Calculated properties

K2Rb2SSe (space group P4mm) by r2SCAN => volume 36.2 Å^3/atom
ZrTiPt2Si2 (space group P-4m2), -4.5% (001) biaxial strain by sX-LDA => volume 16.6 Å^3/atom
Al2NP (space group R3m), -1.5% (0001) biaxial strain by rSCAN => volume 14.6 Å^3/atom
HfCuRhIn (space group F-43m) by HSE06 => volume 16.6 Å^3/atom
SnGe3C2 (space group Cm), at 4 GPa by r2SCAN => volume 15.9 Å^3/atom
B2 RhAl, +1% (111) biaxial strain by PBEsol => volume 13.3 Å^3/atom
FePd2Cu (space group P4/mmm), uniaxially strained by +0.75% along [001] by optPBE-vdW => volume 14.0 Å^3/atom
Mg2CdZnSe4 (space group Cm), -1.6% biaxial strain in the (001) plane by PBEsol => volume 25.3 Å^3/atom
Ni3Ge (space group P63/mmc) by LDA => volume 10.6 Å^3/atom
L12 ZrRh3, +3.6% (111) biaxial strain by SCAN => volume 15.7 Å^3/atom [experiment: unstrained ZrRh3 (Pm-3m): volume = 15.14 Å³/atom (diffraction)]
Ca2AgSi (space group Fm-3m) by WC => volume 23.1 Å^3/atom
V2CuCS2 (space group P3m1) by PET-OMAD-S (machine-learned potential) => volume 12.4 Å^3/atom
TiNbGaAl (space group Pmmm), +1% biaxial strain in the (100) plane by vdW-DF3-opt2 => volume 16.0 Å^3/atom
ZrRuS (space group F-43m) by PBEsol => volume 17.1 Å^3/atom
Hf2Ge (space group I4/mcm), uniaxially strained by +0.5% along [110] by HSE06 => volume 19.4 Å^3/atom
K2CaZn2Te4 (space group C2/m) by PBEsol => volume 31.5 Å^3/atom
pyrite-type SiN2, -2.4% (001) biaxial strain by GFN1-xTB (tight binding) => volume 7.4 Å^3/atom
NiCu2 (space group P-3m1), +2.25% uniaxial strain along [11-20] by HSE06 => volume 11.4 Å^3/atom
ScGaAl2N4 (space group P-42m), +0.5% biaxial strain in the (001) plane by SCAN+rVV10 => volume 11.6 Å^3/atom
Nb3Mo5 (space group P4mm) by PET-MAD-S 1.6 (machine-learned potential) => volume 16.6 Å^3/atom
CaPd2Pt2Ag (space group Imm2) by HSEsol => volume 17.2 Å^3/atom
Lu2CrAuC (space group P4/mmm), at 4 GPa by r2SCAN+rVV10 => volume 17.1 Å^3/atom
NbFe2Ni (space group P4/mmm), at 2.5 GPa by MACE-MPA-0 (machine-learned potential) => volume 12.3 Å^3/atom
Sr2CN2F2 (space group P-3m1), uniaxially strained by +0.5% along [1-100] by optPBE-vdW => volume 17.3 Å^3/atom